Computed values

compound; symmetry; case; method; remark; result; lab value
Mg2ZrGeO6; R3; -; AM05; -; computed band gap 3.98 eV; -
ScPb2TaSe6; Fm-3m; -; MACE-MPA-0 (machine-learned potential); -; volume 26.8 Å³/atom; -
Ta2NbW2C5; R-3m; at 7.5 GPa; PBE; -; density of states within about 0.2 eV of the Fermi level 0.323 states/eV per atom; -
scheelite-type SrWO4; -; at 2.5 GPa; PBEsol; -; computed smallest direct gap 4.437 eV; -
rock-salt CsCl; -; [111] axis strained uniaxially by +0.5%; PW91; -; computed smallest direct gap 5.117 eV; unstrained CsCl (Pm-3m): band gap = 8.2 eV
AgBiSeTe; R3m; +2.4% equibiaxial strain in (11-20); PBEsol; -; "hole mass (harmonic mean over directions) 0.271 m_e; energy relative to the unstrained cell 2.774 meV/atom; mean in-plane stress, positive in tension 0.644 GPa"; -
2H-WSe2; P63/mmc; [0001] axis strained uniaxially by -3%; GFN1-xTB (tight binding); -; volume 18.4 Å³/atom; unstrained WSe2 (P63/mmc): volume = 20.15 Å³/atom (diffraction)
MnFe2Pd4Pt5; Pmm2; -1% uniaxial strain along [010]; CHGNet 0.3.0 (machine-learned potential); -; "energy relative to the unstrained cell 0.245 meV/atom; uniaxial stress, positive in tension -0.486 GPa"; -
GeSiO4; C2; -1.5% uniaxial strain along [001]; HSE06@PBE; -; computed band gap 6.03 eV; -
Pd2SbHg; Fm-3m; -; SevenNet-l3i5 (machine-learned potential); without LO-TO splitting; highest zone-center phonon 113 cm-1; -
orthorhombic CuSe; -; -1.6% equibiaxial strain in (001); vdW-DF-C09; -; "density of states within about 0.4 eV of the Fermi level 0.358 states/eV per atom; energy relative to the unstrained cell 5.598 meV/atom; mean in-plane stress, positive in tension -3.266 GPa"; -
2H-GaAs; -; -1.5% equibiaxial strain in (0001); GFN1-xTB (tight binding); -; lowest optical phonon at the zone centre (negative if imaginary) 45.75 cm⁻¹; -